Simulation summary

Calculations on EuSrO2 in P2/m, no. 10 (+2.4% [001] uniaxial strain) with PBE yield a density of electronic states g(E) within roughly 0.4 eV on either side of the Fermi level of 0.542 states/eV per atom, a spin polarization near EF of 81.70 %, a maximum spin magnetic moment on a single atom of 6.596 Bohr magnetons, an elastic strain energy of 4.156 meV atom⁻¹ and a uniaxial stress σ (positive in tension) of 3.359 GPa. With r²SCAN+D3(BJ), we obtain for SnReS2Te2 in Pmn21, no. 31 a density of electronic states g(E) within roughly 0.4 eV on either side of the Fermi level of 0.460 states/eV per atom. Calculations on Mo4AlC3 in P63/mmc, no. 194 (at the lattice parameters of Nb4AlC3) with r²SCAN yield a density of electronic states g(E) within roughly 0.4 eV on either side of the Fermi level of 0.600 states/eV per atom. As measured, unstrained Sr3CoIrO6 (R-3c) has an ordered moment of 3.6 μB (for Co, 4 K, neutron powder diffraction). With PBEsol, we obtain for Sr3CoIrO6 in R-3c, no. 167 (+4.5% biaxial strain parallel to (0001), zero out-of-plane strain) a density of electronic states g(E) within roughly 0.4 eV on either side of the Fermi level of 0.481 states/eV per atom, a spin polarization near EF of -58.99 %, a maximum spin magnetic moment on a single atom of 2.599 Bohr magnetons, an elastic strain energy of 41.82 meV atom⁻¹ and an average in-plane normal stress (+ tensile, − compressive) of 10.43 GPa. Calculations on Pt10Zn3Sn3 in Amm2, no. 38 with PBEsol yield a density of electronic states g(E) within roughly 0.4 eV on either side of the Fermi level of 0.309 states/eV per atom. Calculations on NbMo7N8 in P3m1, no. 156 (under uniaxial strain of -3% in the [0001] direction, other dimensions fixed) with LDA yield a density of electronic states g(E) within roughly 0.4 eV on either side of the Fermi level of 0.420 states/eV per atom. Calculations on Mn3NiCu2Al6 in P2/m, no. 10 (pressure: 1.5 GPa) with PBE yield a density of electronic states g(E) within roughly 0.4 eV on either side of the Fermi level of 0.458 states/eV per atom, a spin polarization near EF of -17.11 % and a maximum spin magnetic moment on a single atom of 2.124 Bohr magnetons. With LDA, we obtain for Ru4IrCu3Al6 in Amm2 (+4.5% shear strain between [001] and [010]) a density of electronic states g(E) within roughly 0.4 eV on either side of the Fermi level of 0.501 states/eV per atom. With LDA, we obtain for B3Al3N5P in P3m1 a density of electronic states g(E) within roughly 0.4 eV on either side of the Fermi level of 0.066 states/eV per atom. With PBE, we obtain for ScBa2Ni3O7 in Pmmm (at 8 GPa) a density of electronic states g(E) within roughly 0.4 eV on either side of the Fermi level of 0.504 states/eV per atom, a spin polarization near EF of -25.22 % and a maximum spin magnetic moment on a single atom of 0.503 Bohr magnetons. Calculations on Al4Ta3C6 in R-3m, no. 166 (at the lattice parameters of Al4Hf3C6) with r²SCAN yield a density of electronic states g(E) within roughly 0.4 eV on either side of the Fermi level of 0.202 states/eV per atom. Calculations on Sn5Ge11 in Pmm2 (+0.75% biaxial strain in the (010) plane) with r²SCAN yield a density of electronic states g(E) within roughly 0.4 eV on either side of the Fermi level of 0.045 states/eV per atom. With PBEsol, we obtain for Pt2SeTe3 in C2/m, no. 12 a density of electronic states g(E) within roughly 0.4 eV on either side of the Fermi level of 0.341 states/eV per atom and an E − E(Cm ordering) of -2.738 meV atom⁻¹. With LDA, we obtain for NbW2MoSi8 in P2/m, no. 10 (biaxial ε∥ = -0.5%, (010) plane) a density of electronic states g(E) within roughly 0.4 eV on either side of the Fermi level of 0.211 states/eV per atom, an elastic strain energy of 0.974 meV atom⁻¹ and an average in-plane normal stress (+ tensile, − compressive) of -2.281 GPa. With PW91, we obtain for LiFe6Ga4 in R-3m a density of electronic states g(E) within roughly 0.4 eV on either side of the Fermi level of 0.575 states/eV per atom, a spin polarization near EF of -33.09 % and a maximum spin magnetic moment on a single atom of 1.998 Bohr magnetons. Calculations on In2Al4N3Sb3 in P3m1 (on the lattice of Ga2Al4N3Sb3) with LDA yield a density of electronic states g(E) within roughly 0.4 eV on either side of the Fermi level of 0.275 states/eV per atom. With LDA, we obtain for In5SbSe2Te7 in P3m1, no. 156 (at the lattice parameters of Bi5SbSe2Te7) a density of electronic states g(E) within roughly 0.4 eV on either side of the Fermi level of 0.430 states/eV per atom. Calculations on Ta5V3N8 in Fmm2 (+3.38% shear strain between [001] and [100]) with PBE yield a density of electronic states g(E) within roughly 0.4 eV on either side of the Fermi level of 0.130 states/eV per atom, an elastic strain energy of 8.137 meV atom⁻¹ and a shear component of the stress tensor of 7.562 GPa. Calculations on TaRuS4 in P21/c, no. 14 with LDA yield a density of electronic states g(E) within roughly 0.4 eV on either side of the Fermi level of 0.521 states/eV per atom. Calculations on ZnFe2S4 in Fd-3m with PBE (remark: doubtful) yield a density of electronic states g(E) within roughly 0.4 eV on either side of the Fermi level of 0.770 states/eV per atom and a spin polarization near EF of -87.33 %. Calculations on PtPd7Si4 in Pmm2, no. 25 with PBEsol yield a density of electronic states g(E) within roughly 0.4 eV on either side of the Fermi level of 0.408 states/eV per atom. Calculations on Zr7NiSi8 in Pm, no. 6 (at the lattice parameters of Ti7NiSi8) with r²SCAN yield a density of electronic states g(E) within roughly 0.4 eV on either side of the Fermi level of 0.418 states/eV per atom. Calculations on WTiV2O8 in C2/m with r²SCAN+rVV10 yield a density of electronic states g(E) within roughly 0.4 eV on either side of the Fermi level of 0.387 states/eV per atom, a spin polarization near EF of 86.73 % and a maximum spin magnetic moment on a single atom of 1.623 Bohr magnetons. Calculations on Ir2AgCuAl12 in P3m1, no. 156 with WC yield a density of electronic states g(E) within roughly 0.4 eV on either side of the Fermi level of 0.314 states/eV per atom.